Calculated properties

| compound | space group | system | functional | remark | result | measured |
|---|---|---|---|---|---|---|
| MoTaN | P4/nmm | - | PBEsol | - | ρ_0 × λ (∥ c) 69.23 10⁻¹⁶ Ω m² | - |
| NdGeSi | Imma | - | r2SCAN | - | magnetic moment per atom 1.15 Bohr magnetons per atom | - |
| AgBi2 | P6/mmm | - | PBE+D3 | - | density of states within about 0.2 eV of the Fermi energy 0.442 states/eV per atom; average electron speed at the Fermi level 9.315 10⁵ m/s | - |
| B2 LaMg | - | -1% biaxial strain parallel to (001) | r2SCAN+D3(BJ)-ATM | - | V/N 30.5 Å3/atom | unstrained LaMg (Pm-3m): volume = 31.29 Å³/atom (diffraction) |
| WSSe | P-3m1 | ε = +2.4% along [1-100], all other strain components zero | PET-MAD-S 1.6+D3(BJ) (machine-learned potential) | without LO-TO splitting | top zone-centre optical mode 412 cm-1 | WSSe (P3m1): highest zone-centre phonon = 422 cm⁻¹ (film, 1 layer, 10 K, Raman) |
| CoAl5 | P2/m | - | PET-OMat-S (machine-learned potential) | - | V/N 14.7 Å3/atom | - |
| ordered W0.5Mo0.5O3 | P4cc | - | PBEsol | - | formation energy from the elements -2.08 eV atom⁻¹ | - |
| PbCdSSe | R3m | - | PET-OMAD-S (machine-learned potential) | - | V/N 23.8 Å3/atom | - |